| crystal | symmetry | case | method | V/N [Å³/atom] | observed |
|---|---|---|---|---|---|
| CuIn3Sb2Se2 | #115 | - | DFT-PBEsol | 29.1 | - |
| Sn3GeTe4 | #47 | - | GAM | 34.8 | - |
| MnPd8 | #139 | -0.5% biaxial strain parallel to (110) | PET-OMat-S (machine-learned potential) | 15.1 | - |
| Br3F | #36 | pressurized to 6 GPa | rev-vdW-DF2 | 21.4 | - |
| Mg3ZnSTe3 | #160 | - | PET-OMat-S (machine-learned potential) | 30.2 | - |
| europium(III) bromide | #63 | - | r2SCAN+D3(BJ) | 29.7 | - |
| UPd4Al | #216 | - | DFT-PBEsol | 16.7 | - |
| Si4Ge3Sn | #38 | pressurized to 1 GPa | optB88-vdW | 23.3 | - |
| BaMoS4 | #88 | - | PET-MAD-S 1.6 (machine-learned potential) | 28.4 | - |
| C7H5Br2NO2 | P-1 | -3% uniaxial strain along [001] | r2SCAN+D3(BJ) | 12.0 | unstrained C7H5Br2NO2 (P-1): volume = 12.35 Å³/atom (293 K, diffraction) |
| NbMn2Ga | #225 | non-spin-polarized | HSE12 | 13.3 | - |
| HfTaMo2Ge2 | P4mm | - | DFT (LDA) | 16.2 | - |
| Nb8Rh | #139 | - | GFN1-xTB (tight binding) | 18.3 | - |
| fcc iron | #225 | -1% [110] uniaxial strain | MS-B86bl | 12.1 | unstrained Fe (Fm-3m): volume = 11.89 Å³/atom (diffraction) |
| C6H12N2O8 | #2 | pressurized to 4 GPa | PET-OMat-S+D3(BJ) (machine-learned potential) | 7.5 | C6H12N2O8 (P-1) at ambient pressure: volume = 8.99 Å³/atom (120 K, diffraction) |
| InAl2As3 | #8 | Cm ordering | MACE-MPA-0+D3(BJ) (machine-learned potential) | 24.5 | - |
| Sc3SbTe2 | #12 | C2/m ordering | DFT-PBEsol | 24.6 | - |
| Ti5Fe | #65 | - | DFT-r2SCAN | 15.7 | - |
| Ge2SiC2 | Ima2 | - | DFT-r2SCAN | 13.3 | - |
| Zr6FeZn5 | Immm | - | DFT-PBEsol | 17.4 | - |
| Al3ScO6 | #148 | - | DFT-r2SCAN | 9.7 | - |
| Sc2Fe3CoSi4 | #28 | - | DFT-PBE | 13.1 | - |
| MnFe3B4 | #25 | - | DFT (LDA) | 7.6 | - |
| FeGeO2 | #8 | - | r2SCAN+rVV10 | 12.0 | - |